PBE predicts that Pb4S3Se [Cmmm] (biaxial ε∥ = +3%, (001) plane) (remark: without LO-TO splitting) has an ω_max(Γ) of 206 cm-1.

Stillinger-Weber (force field) predicts that Cd2STe [P3m1] (biaxial ε∥ = +1%, (0001) plane) (remark: without LO-TO splitting) has an ω_max(Γ) of 343 cm-1.

LDA gives wurtzite GaAs [P63mc] (-1.2% biaxial strain in the (0001) plane) (remark: without LO-TO splitting) an ω_max(Γ) of 281 cm-1. In experiments on GaAs (P63mc), the highest zone-centre phonon is 267 cm⁻¹ (nanostructure, Raman scattering at room temperature).

PBEsol predicts that Pb3CdTeSe3 [Cm] (remark: doubtful; without LO-TO splitting) has an ω_max(Γ) of 134 cm-1.

r²SCAN predicts that zinc-blende HgSe [F-43m] (keeping the CdSe lattice) (remark: without LO-TO splitting) has an ω_max(Γ) of 124 cm-1. Measurements on unstrained HgSe (F-43m) find a highest zone-centre phonon of 132 cm⁻¹ (far-infrared reflectivity).

MACE-MPA-0 (machine-learned potential) predicts that Sn2Cr [P6422] (remark: not the ground state; without LO-TO splitting) has an ω_max(Γ) of 147 cm-1.

PBEsol gives TaLi2SbO6 [R3] (remark: without LO-TO splitting) an ω_max(Γ) of 847 cm-1.

SevenNet-l3i5 (machine-learned potential) predicts that SnNbPb2O6 [P4/mmm] (remark: without LO-TO splitting) has an ω_max(Γ) of 599 cm-1.

PBE predicts that La2BeSb2S [P-6m2] (remark: without LO-TO splitting) has an ω_max(Γ) of 736 cm-1.

PET-OMat-S (machine-learned potential) gives Au3Se2 [P4mm] (remark: without LO-TO splitting) an ω_max(Γ) of 167 cm-1.

MACE-MPA-0 (machine-learned potential) predicts that Ag3Zn3Ga2 [Amm2] (remark: without LO-TO splitting) has an ω_max(Γ) of 161 cm-1.

SevenNet-l3i5 (machine-learned potential) predicts that AlGa2InO6 [Cm] (remark: without LO-TO splitting) has an ω_max(Γ) of 730 cm-1.

PET-MAD-S 1.6 (machine-learned potential) predicts that Al4PN3 [P-43m] (keeping the Ga4PN3 lattice) (remark: without LO-TO splitting) has an ω_max(Γ) of 572 cm-1.

SevenNet-l3i5 (machine-learned potential) predicts that AlInS3 [R32] (remark: without LO-TO splitting) has an ω_max(Γ) of 347 cm-1.

EAM (force field) predicts that Al5Cu [Amm2] (remark: doubtful: it relaxed to a cell whose proportions differ from the given one's by over 8%; without LO-TO splitting) has an ω_max(Γ) of 285 cm-1.

PBEsol gives CdGeNBi [P3m1] (remark: without LO-TO splitting) an ω_max(Γ) of 579 cm-1.